Ba4N2HCl (R-3m) was studied in DFT-PBEsol (remark: doubtful), where its static dielectric constant κ equals 92.6.

InGeO₃ (P-31m, trigonal) was studied in r2SCAN+D3(BJ)-ATM, where its static dielectric constant κ equals 8.7.

Within r2SCAN+D4, Cs2SiS3 (C2/m) (-2.25% uniaxial strain along [010]) is found to have a static dielectric constant κ of 6.8.

Within DFT-PBEsol, Rb₂SeSO₅ (P1, triclinic) is found to have a static dielectric constant κ of 6.2.

ZrTiGe2O8 (Immm) was studied in DFT (r2SCAN) (remark: doubtful: two programs disagree under PBEsol), where its static dielectric constant κ equals 38.6.

Within DFT-PBEsol, SrInGaSnO₆ (R3, rhombohedral) (at the lattice parameters of SrAlInSnO₆) is found to have a static dielectric constant κ of 12.4.

Within DFT (r2SCAN), Zn₂ScGa₃O₈ (R-3m, rhombohedral) (at the lattice parameters of Zn₂AlGa₃O₈) is found to have a static dielectric constant κ of 10.4.

Within DFT-PBEsol, NaAgF₆ (R-3, rhombohedral) (-1% uniaxial deformation along [1-100]) is found to have a static dielectric constant κ of 4.6.

Within DFT (r2SCAN), cadmium metaborate (Cccm, orthorhombic) (-0.8% uniaxial deformation along [100]) is found to have a static dielectric constant κ of 10.2.

KBrCl₂ (P6₃/mmc, hexagonal) was studied in DFT-PBEsol, where its static dielectric constant κ equals 6.0.

Within DFT-PBEsol, SrIn₂Se₄ (I422, tetragonal) is found to have a static dielectric constant κ of 13.8.

Within DFT-PBEsol, GeSiS2Se2 (C2) is found to have a static dielectric constant κ of 9.5.

chalcopyrite silver aluminum ditelluride ((110) biaxial strain, ε = +1.6%) was studied in DFT (r2SCAN), where its static dielectric constant κ equals 9.7.

Within DFT (r2SCAN), Ag₃TlTiS₄ (P-43m, cubic) is found to have a static dielectric constant κ of 8.9.

Within DFT-PBEsol, RbLiMgSe₂ (I-4m2, tetragonal) is found to have a static dielectric constant κ of 9.5.

Within DFT-PBEsol, Ca₄ZnCdAs₄ (Cm, monoclinic) (remark: doubtful) is found to have a static dielectric constant κ of 18.7.

Within DFT (r2SCAN), NaH₃N₃C₃O₃Cl (R3m, rhombohedral) ((0001) biaxial strain, ε = -0.75%) is found to have a static dielectric constant κ of 4.0.

Within DFT-PBEsol, In₂ZnHfN₄ (Pm, monoclinic) (remark: doubtful) is found to have a static dielectric constant κ of 13.1.

Within DFT-PBEsol, LuAuTe2 (R-3m) (remark: doubtful) is found to have a static dielectric constant κ of 12.9.

Within DFT-PBEsol, Ca₃MgPNI₂ (Pm, monoclinic) is found to have a static dielectric constant κ of 15.2.

KNaZnS₂ (C2/c, monoclinic) was studied in DFT (r2SCAN), where its static dielectric constant κ equals 10.7.

RbAsS2 (Cc) (+2% biaxial strain in the (010) plane, other dimensions held) was studied in DFT-PBEsol, where its static dielectric constant κ equals 8.2.

NaMg₂AlS₄ (I-42m, tetragonal) ((100) biaxial strain, ε = -2.4%) was studied in DFT-PBEsol, where its static dielectric constant κ equals 6.9.

Measurements on Ca4LaB3O10 (Cm) at ambient pressure find a static permittivity of 9.87 (along a, free permittivity ε11). Ca₄LaB₃O₁₀ (Cm, monoclinic) (pressure: 7.5 GPa) was studied in DFT-PBEsol, where its static dielectric constant κ equals 10.7.